compound	space group	system	method	result	experiment
Ba1 O6 Sr1 Zr2	P4/mmm, no. 123	+0.75% biaxial strain parallel to (001)	DFT-PBE	lattice constant a 4.237 Å; lattice constant c 8.379 Å; density 5.558 g/cm³; mean distance to the nearest neighbour 2.273 Å; shortest distance from Sr to its first shell of neighbours 2.940 Å; longest distance from Sr to its first shell of neighbours 2.996 Å	-
Al1 In1 O3	R32, no. 155	-1.5% biaxial strain parallel to (0001)	DFT-PBEsol	lattice constant a 5.115 Å; lattice constant c 13.80 Å; density 6.048 g/cm³; mean distance to the nearest neighbour 1.964 Å; shortest distance from O to its first shell of neighbours 1.913 Å; longest distance from O to its first shell of neighbours 2.061 Å	-
monoclinic LaTaO4	P21/c	-	DFT-PBEsol	lattice constant a 7.627 Å; lattice constant b 5.531 Å; lattice constant c 7.786 Å; density 7.908 g/cm³; mean distance to the nearest neighbour 2.030 Å; β of the conventional cell 101.0 °	a = 7.63, b = 5.579, c = 7.822 Å (monoclinic P21/c, ceramic, 303 K, powder diffraction, on the paper's own axes)
Ca1 Cu2 O2	I4₁/amd, no. 141	-	DFT-PBE	lattice constant a 5.338 Å; lattice constant c 9.504 Å; density 4.886 g/cm³; mean distance to the nearest neighbour 1.941 Å; shortest distance from Ca to its first shell of neighbours 2.270 Å; longest distance from Ca to its first shell of neighbours 2.270 Å	-